- MgGeN2 (R3m, #160): PET-MAD-S 1.6 (machine-learned potential) Hill shear modulus 81.10 GPa, Young's modulus E in the Hill approximation 202.9 GPa, second-order elastic constant C11 272.7 GPa, second-order elastic constant C12 83.90 GPa, second-order elastic constant C13 47.69 GPa, second-order elastic constant C33 316.7 GPa
- TiMo2 (P-3m1): MACE-MPA-0 (machine-learned potential) Hill shear modulus 73.55 GPa, Young's modulus E in the Hill approximation 197.6 GPa, second-order elastic constant C11 304.1 GPa, second-order elastic constant C12 154.3 GPa, second-order elastic constant C13 173.8 GPa, second-order elastic constant C33 280.1 GPa
- Ge5C3 (P-43m, #215): PBEsol Hill shear modulus 98.65 GPa, Young's modulus E in the Hill approximation 237.9 GPa, frequency of the highest optical mode at Γ in the computed cell 602.3 cm⁻¹, mixing enthalpy (reference states: Ge and C, both in space group Fd-3m) 588.2 meV/atom, Poisson's ratio (Voigt–Reuss–Hill average) 0.206, empirical-model Hv 14.90 GPa
- NaNO2 (Imm2), +2.25% shear strain between [010] and [100]: PBEsol Hill shear modulus 11.54 GPa, Young's modulus E in the Hill approximation 30.24 GPa, E_strain 0.213 meV/atom, σ_shear 0.227 GPa, Poisson's ratio (Voigt–Reuss–Hill average) 0.310
- TiNb2N3 (P-6m2): MACE-MPA-0 (machine-learned potential) Hill shear modulus 144.3 GPa, Young's modulus E in the Hill approximation 380.3 GPa, second-order elastic constant C11 601.6 GPa, second-order elastic constant C12 216.0 GPa, second-order elastic constant C13 193.1 GPa, second-order elastic constant C33 719.9 GPa
- beta-AgI: PBEsol Hill shear modulus 6.33 GPa, Young's modulus E in the Hill approximation 17.89 GPa, second-order elastic constant C11 42.72 GPa, second-order elastic constant C12 30.88 GPa, second-order elastic constant C13 28.02 GPa; vs measured: shear modulus 4.39 GPa (wurtzite, 298 K, Hill average of measured single-crystal constants, ultrasonic pulse), Young's modulus 12 GPa (β), C11 29.3 GPa (wurtzite, 298 K), C12 21.3 GPa (β, single crystal, 298 K, constant electric field), C13 19.6 GPa (β, single crystal, 298 K, constant electric field)
- α-cristobalite SiO2 (P41212, #92): PET-OMAD-S (machine-learned potential) Hill shear modulus 37.88 GPa, Young's modulus E in the Hill approximation 55.64 GPa, ΔE relative to P3121 0.02 meV/atom, Poisson's ratio (Voigt–Reuss–Hill average) -0.266, longitudinal wave velocity of the polycrystalline aggregate 5.288 km s⁻¹, transverse sound velocity vt of the polycrystalline aggregate 4.113 km s⁻¹; vs measured: shear modulus 39.1 GPa (α-cristobalite, 298 K, Voigt-Reuss-Hill average), Young's modulus 65.2 GPa (Hill average of Brillouin-scattering elastic constants), Poisson's ratio -0.166 (α-cristobalite, 298 K, isotropic aggregate average from single-crystal elastic constants); SiO2 (amorphous, fused quartz): transverse speed of sound 3764 m/s, or 3.764 km/s; SiO2 (phase not stated): longitudinal speed of sound 5.9 km/s (ceramic, density 2.63 g/cm3, plate impact tests)
- Li3Ga2 (R-3m, #166): PET-OMAD-S (machine-learned potential) Hill shear modulus 30.53 GPa, Young's modulus E in the Hill approximation 72.46 GPa, second-order elastic constant C11 98.23 GPa, second-order elastic constant C12 17.97 GPa, second-order elastic constant C13 6.87 GPa, second-order elastic constant C33 88.69 GPa
- BaCd3F8 (Pm-3m): PBEsol Hill shear modulus 22.31 GPa, Young's modulus E in the Hill approximation 62.00 GPa, frequency of the highest optical mode at Γ in the computed cell 390.6 cm⁻¹, Poisson's ratio (Voigt–Reuss–Hill average) 0.389, longitudinal wave velocity of the polycrystalline aggregate 4.538 km s⁻¹, transverse sound velocity vt of the polycrystalline aggregate 1.933 km s⁻¹
- α-quartz BeF2 (P3121): PBEsol Hill shear modulus 21.74 GPa, Young's modulus E in the Hill approximation 44.41 GPa, second-order elastic constant C11 42.10 GPa, second-order elastic constant C12 1.63 GPa, second-order elastic constant C13 1.33 GPa
- AlB2P3 (Imm2, #44): PBE Hill shear modulus 93.81 GPa, Young's modulus E in the Hill approximation 225.0 GPa, frequency of the highest optical mode at Γ in the computed cell 717.6 cm⁻¹, Poisson's ratio (Voigt–Reuss–Hill average) 0.199, empirical-model Hv 14.16 GPa, longitudinal wave velocity of the polycrystalline aggregate 9.589 km s⁻¹
- rock-salt CsF (Fm-3m): PBEsol Hill shear modulus 10.95 GPa, Young's modulus E in the Hill approximation 28.80 GPa, second-order elastic constant C11 50.36 GPa, second-order elastic constant C12 13.88 GPa, second-order elastic constant C44 7.68 GPa; vs measured: shear modulus 9.61 GPa (NaCl structure, polycrystal, 298 K, Voigt-Reuss-Hill average of single-crystal constants, from single-crystal elastic constants), Young's modulus 25.41 GPa (NaCl structure, polycrystal, 298 K, Voigt-Reuss-Hill average of single-crystal constants, from single-crystal elastic constants), C11 44.06 GPa (NaCl structure), C12 13.8 GPa (NaCl structure, single crystal, 298 K, adiabatic, ultrasonic), C44 7.03 GPa (NaCl structure, single crystal, 298 K, adiabatic, ultrasonic)
- rock-salt CsCl (Fm-3m): PBEsol Hill shear modulus 6.71 GPa, Young's modulus E in the Hill approximation 17.48 GPa, energy relative to the CsCl-type phase -13.51 meV/atom, Poisson's ratio (Voigt–Reuss–Hill average) 0.303, longitudinal wave velocity of the polycrystalline aggregate 2.642 km s⁻¹; vs measured: CsCl (CsCl structure, Pm-3m): Young's modulus 25.17 GPa (polycrystal, 298 K, Voigt-Reuss-Hill average of single-crystal constants, from single-crystal elastic constants); CsCl (CsCl type, Pm-3m): shear modulus 10.14 GPa (286 K, Hill average from single-crystal constants, ultrasonic pulse), longitudinal speed of sound 2.82 km/s (286 K, Hill average from single-crystal constants, ultrasonic pulse); CsCl (Pm-3m): Poisson's ratio 0.264 (isotropic value compiled from measured elastic data)
- cubic diamond (C), pressurized to 3 GPa: PBE Hill shear modulus 526.5 GPa, Young's modulus E in the Hill approximation 1132 GPa, second-order elastic constant C11 1067 GPa, second-order elastic constant C12 132.8 GPa, second-order elastic constant C44 570.2 GPa; vs measured: C (cubic, Fd-3m) at ambient pressure: C12 125 GPa (single crystal), C44 577.4 GPa (298 K); C (diamond, Fd-3m) at ambient pressure: shear modulus 535 GPa (Voigt-Reuss-Hill average), Young's modulus 1000 GPa, C11 1076 GPa (single crystal, 298 K, adiabatic)
- Sr (Fm-3m): PBE Hill shear modulus 6.15 GPa, Young's modulus E in the Hill approximation 15.74 GPa, second-order elastic constant C11 15.26 GPa, second-order elastic constant C12 10.32 GPa, second-order elastic constant C44 11.11 GPa, Poisson's ratio (Voigt–Reuss–Hill average) 0.281; vs measured: shear modulus 6.03 GPa (α (A1), 298 K), Young's modulus 15.7 GPa (fcc, 300 K, annealed), C11 17 GPa (from measured phonon spectra), C12 9.9 GPa (single crystal, 298 K), C44 9.9 GPa (from measured phonon spectra), Poisson's ratio 0.284
- ZrNi2Si2 (Fmmm, #69): PET-OMAD-S (machine-learned potential) Hill shear modulus 67.17 GPa, Young's modulus E in the Hill approximation 177.8 GPa, Poisson's ratio (Voigt–Reuss–Hill average) 0.323, longitudinal wave velocity of the polycrystalline aggregate 6.264 km s⁻¹, transverse sound velocity vt of the polycrystalline aggregate 3.202 km s⁻¹, Debye temperature ΘD from the average sound velocity 449.4 K